| compound | space group | system | functional | remark | result | expt. |
|---|---|---|---|---|---|---|
| Pb2Mg2P3As | No. 5 | - | PBEsol | - | θ_D from elastic constants 229.9 K | - |
| MnAuNiAl | Pmmm | - | r2SCAN | not the ground state; doubtful: it relaxed to a cell whose proportions differ from the given one's by over 8% | magnetization M 1.1 μ_B/atom | - |
| cesium hexafluoromanganate(IV) (Cs2MnF6) | No. 164 | biaxially strained by +1% in the (0001) plane | HSE06 | - | calculated bandgap energy 5.4 eV | - |
| MoPO5 | C2/c | - | r2SCAN | - | volume 12 A^3/atom | MoPO5 (Cc): volume 12.23 Å³/atom (300 K, diffraction) |
| Al5Pt2Nb | No. 139 | - | PBEsol | - | formation energy per atom -0.6 eV atom⁻¹ | - |
| Al2In3PSb4 | No. 5 | - | AM05 | - | calculated minimum direct band gap 0.432 eV | - |
| carbon diselenide (CSe2) | No. 62 | P = 8 GPa | LDA | - | calculated minimum direct band gap 0.819 eV | - |
| Pt2SeO | P4/mmm | - | MACE-MPA-0 (machine-learned potential) | - | lowest Γ-point phonon frequency excluding acoustic modes (imaginary reported as negative) -312.6 1/cm | - |
| Ni2PtPdHf4Si4 | No. 6 | - | HSE06 | - | volume 17 A^3/atom | - |
| MoAsP | Pca21 | -1% biaxial strain in the (001) plane | HSE06 | - | D(E) averaged from about 0.4 eV below to about 0.4 eV above E_F 0.129 states/eV per atom; ΔE vs. the undeformed cell 3.631 meV per atom; average of the two in-plane principal stresses (tension taken as positive) -3.839 GPa | - |
| 1T-PdSe2 | P-3m1 | - | LDA | - | volume 19 A^3/atom | PdSe2 (Pbca): volume 21.20 Å³/atom (diffraction) |
| lithium aluminum selenide (LiAlSe2) | No. 122 | - | MACE-MPA-0 (machine-learned potential) | - | bulk modulus B_0 35 GPa | - |
| HfSe3 | Cmcm | - | rev-vdW-DF2 | - | volume 24 A^3/atom | - |
| PbFe | No. 191 | - | PBEsol | - | volumetric mass density 11.42 g cm⁻³; mean nearest-neighbor separation 2.715 Å; lattice parameter along the a axis 5.379 Å; c-axis lattice parameter 4.578 Å; mean Pb-site bond distance (CN = 6) 2.740 Å | - |
| Cu2ScYO4 | No. 164 | biaxially strained by -2.4% in the (0001) plane | r2SCAN | - | ΔE vs. the undeformed cell 11.65 meV per atom; average of the two in-plane principal stresses (tension taken as positive) -5.384 GPa | - |
| SrCaFePbO6 | F-43m | - | HSE06 | - | D(E) averaged from about 0.2 eV below to about 0.2 eV above E_F 0.088 states/eV per atom; spin polarization ratio near the Fermi energy 100 %; largest single-site spin moment (m_max) 3.689 μ_B | - |